Calculated properties

r2SCAN meta-GGA predicts that the TaCoAl2 (110) surface (P4/mmm) (10.0 Å thick film) (remark: doubtful) has a total magnetic moment per atom of 0.16 μB/atom. Experiment gives MgZn2O3 (alloy, P63mc) a band gap of 3.99 eV (film, optical transmission). M08-SO predicts that MgZn2O3 (I4/mmm) has a calculated largest gap near EF of 6.757 eV and a calculated HOMO-LUMO gap of 6.757 eV. DFT (PBEsol) gives Hf2Au3 (I4/mmm) a calculated Eg of 0.00 eV. HSE06 hybrid DFT gives the V_Ge⁰ defect in SnSi3C2Ge2 (C2) (32-site supercell, all Δμ = 0 relative to the elemental phases) (remark: doubtful: it includes the strain energy of another functional's geometry) an E_f of 2.49 eV. DFT (PBEsol) gives Mn substituting for Fe (next to 4 Fe and 8 Ni) in Fe5Ni4 (I4/mmm) (1 in 15) a DOS within ~0.4 eV of EF of 1.095 states/eV per atom, a spin polarization near the Fermi level of -31.69 %, a net spin magnetic moment per cell of 46.53 Bohr magnetons and a maximum local spin moment of 2.641 Bohr magnetons. r2SCAN meta-GGA predicts that ThOsSi3 (I4mm) has a DOS within ~0.4 eV of EF of 0.332 states/eV per atom. r²SCAN+SOC predicts that TiAu9 (C2/m) has a DOS within ~0.4 eV of EF of 0.438 states/eV per atom. SOGGA predicts that Zn substituting for Si (site 1 of 3) in Co3Ni2Si10 (I4/mmm) (10% Zn) has a DOS within ~0.4 eV of EF of 0.345 states/eV per atom. evGW0@r²SCAN gives MgCd2HgSe4 (I-42m) a calculated Eg of 1.69 eV. rSCAN gives a neutral Si vacancy in Lu2Si2O7 (P41212) (44-atom cell) a net spin magnetic moment per cell of 2 Bohr magnetons and a maximum local spin moment of 0.716 Bohr magnetons. HSE06 hybrid DFT gives the Hf5Pd3 (110) surface (P4/mmm) (9.1 Å thick film) (remark: doubtful: it includes the strain energy of another functional's geometry) a surface energy per unit area of 1.77 J/m². HSE06+D3 predicts that SbH4I (P4/nmm) (remark: doubtful: the differences between the cells may be largely numerical noise or rounding) has a modulus of rigidity (Hill average) of 7.50 GPa, a modulus of elasticity (Hill average) of 19.31 GPa, a single-crystal elastic constant C11 of 23.98 GPa, a single-crystal elastic constant C12 of 6.38 GPa, a single-crystal elastic constant C13 of 13.10 GPa and a single-crystal elastic constant C33 of 25.79 GPa. BEEF-vdW predicts that Cu2HgSnSe2S2 (Fmm2) (remark: doubtful: it includes the strain energy of another functional's geometry) has an enthalpy of formation of -0.26 eV per atom. HSE06 hybrid DFT predicts that the Rb_Cs defect in Cs2MoF6 (P-3m1) (substituted fraction x = 1/6) has a net spin magnetic moment per cell of 6 Bohr magnetons and a maximum local spin moment of 1.264 Bohr magnetons. TM predicts that the Hf_Sc defect in CaScPt2Ga2 (P-3m1) (substituted fraction x = 1/6) (remark: doubtful: it includes the strain energy of another functional's geometry) has a substitution energy E_sub of 0.17 eV. r2SCAN meta-GGA predicts that the Zn_Hg defect in AgHg2AlSe4 (I-42m) (substituted fraction x = 1/8) has a substitution energy E_sub of -1.13 eV.